* NaNbO3 (Pm-3m): PBEsol ΔH$_f$ -2.59 eV per atom [lab value: NaNbO3 (Pbcm): formation enthalpy -1315.9 kJ/mol (298 K)]
* Mo5Ge3 (P63/mcm): PBEsol ΔH$_f$ -0.09 eV per atom
* layered LiMoO2 (R-3m): PBEsol V/N 8.8 Å^3/atom
* ordered Cd$_{0.5}$Zn$_{0.5}$Te (R3m), +1% uniaxial strain along [11-20]: bond-order (force field) strain-induced change in total energy 0.513 meV per atom, applied uniaxial stress (σ > 0 for tension) 0.536 GPa
* Hg2 S3 Te1 Zn2 (P3m1): PET-OMat-S (machine-learned potential) V/N 25.5 Å^3/atom
* Al2 As3 Ga1 (P3m1): GW (G0W0 from PBE) calculated E$_g$^dir 1.907 eV
* B20 CoGe (P213), at 10 GPa: SevenNet-0 (machine-learned potential) (remark: without LO-TO splitting) maximum zone-center phonon frequency (no LO-TO splitting) 285 cm⁻¹
* Cd1 Te1: GW (G0W0 from PBE) calculated E$_g$^dir 1.321 eV [lab value: band gap 1.43 eV (zincblende, 298 K)]
* GeSi2 (I-4m2), -2% uniaxial strain along [001]: GFN1-xTB (tight binding) (remark: doubtful: the gap is so narrow that the bands may be inverted) electron effective mass m* 0.39 m0
* CuGaSi (P4/nmm): LDA density of states within about 0.2 eV of the Fermi energy 0.277 states/eV per atom
* FeNi2Cu (R3m): MACE-MPA-0 (machine-learned potential) C$_{44}$ 55.55 GPa, ν (Hill average) 0.319, longitudinal sound speed in the polycrystalline material 5.495 km/s, transverse elastic wave velocity in the polycrystal 2.833 km/s, Θ$_D$ (elastic) 418.7 K
* Cd1 Mg1 O6 Zn4 (P3m1), +0.5% uniaxial strain along [1-100]: LDA (remark: doubtful: the gap is so narrow that the bands may be inverted) hole effective mass (harmonic mean over directions) 0.503 m0
* Al4 Ir2 Mo1 Ru2 (P3m1): LDA density of states within about 0.2 eV of the Fermi energy 0.745 states/eV per atom
* tetragonal BeSO$_4$, at 4 GPa: PET-OMAD-S (machine-learned potential) V/N 10.7 Å^3/atom [lab value: BeSO4 (I-4) at ambient pressure: volume 11.59 Å³/atom (diffraction)]
* Al4PAs3 (I-42m): HSE06@PBE calculated E$_{gap}$ 2.05 eV
* H2 O2 Zn1, isolated sheet, +2% biaxial strain in its plane: HSE06 calculated E$_g$^dir 4.022 eV
* Mg2ZnCdO4 (P-4m2), -1% uniaxial strain along [110]: PBE+D3 electron effective mass m* 0.25 m0
* Cu1 F4 Na2 (P2$_1$/c), +1.5% biaxial strain in the (100) plane: PBEsol (remark: doubtful) electron effective mass m* 4.38 m0
* Al3 Ti1 (Imm2): PBE a-axis lattice constant 2.891 Å, lattice parameter b 9.222 Å, c lattice constant 4.863 Å, mass per unit volume 3.300 g/cm3, mean nearest-neighbour distance 2.804 Å [lab value: Al3 Ti1 (I4/mmm): density 3.4 g/cm³]
* Fe5 Mn3 (Cmm2), at 3 GPa: PBEsol total magnetic moment per atom 1.57 μ_B/atom
* B1 Ga1 P2 (R3m): PET-MAD-S 1.6 (machine-learned potential) ΔH$_f$ -0.25 eV per atom
* Sn2Ge2SSe3 (Pm), at 3 GPa: r2SCAN+rVV10 largest Sn–ligand distance in the first coordination shell 2.742 Å, volumetric change -7.812 %
* C5 Mo6 (C2/m): PBE density of states within about 0.4 eV of the Fermi energy 0.607 states/eV per atom
* SnSi7 (Cm): r2SCAN calculated E$_g$^dir 0.577 eV
* zinc-blende InN, -1.5% uniaxial strain along [110]: PBE V/N 16.2 Å^3/atom [lab value: unstrained InN (P63mc): volume 15.39 Å³/atom (diffraction)]
* Au5 Ba1 (P6/mmm), +4.5% uniaxial strain along [1-100]: rSCAN calculated E$_{gap}$ 0.00 eV [lab value: unstrained Au5 Ba1 (P6/mmm): band gap 0 eV (a metal, no gap)]
* Ba1 O6 Sr1 Ti2 (P4mm), +1.5% biaxial strain in the (001) plane: PBEsol (remark: doubtful) hole effective mass (harmonic mean over directions) 1.162 m0
* Pt2 Si1 Ta1 (Pmc2$_1$), +1.5% uniaxial strain along [001]: optB88-vdW density of states within about 0.2 eV of the Fermi energy 0.518 states/eV per atom
* cubic perovskite CsCdF3 (Pm-3m): r2SCAN ν (Hill average) 0.309, longitudinal sound speed in the polycrystalline material 4.331 km/s, transverse elastic wave velocity in the polycrystal 2.278 km/s, Θ$_D$ (elastic) 288.9 K [lab value: Poisson's ratio 0.307 (perovskite (cubic), 298 K, Hill average from single-crystal constants, ultrasonic pulse), longitudinal speed of sound 4.226 km/s (perovskite (cubic), 298 K, Hill average from single-crystal constants, ultrasonic pulse), Debye temperature 284.2 K (perovskite (cubic), 298 K, from elastic constants, from room-temperature elastic constants, Hill average)]
* Mn1 Se1 (R$\bar{3}$m), at 6 GPa: PBE volumetric change -7.422 %
* In1 N4 Ti3 (Pm$\bar{3}$m): PET-OMAD-S (machine-learned potential) ΔH$_f$ -1.20 eV per atom
* Co3 Fe2 Pt3 (P$\bar{4}$m2), +1.5% shear strain between [001] and [100]: PBEsol total magnetic moment per atom 1.48 μ_B/atom